monoclinic Nb2Cd2O7 [C2/m, #12]
functional: DFT (PBEsol)
atomic volume: 15.1 A^3/atom
experiment: Nb2Cd2O7 (Fd-3m): volume 12.67 Å³/atom (diffraction)

triclinic C8H6N2O2S4 [P-1, #2], 3 GPa
functional: DFT-LDA
calculated energy band gap: 0.78 eV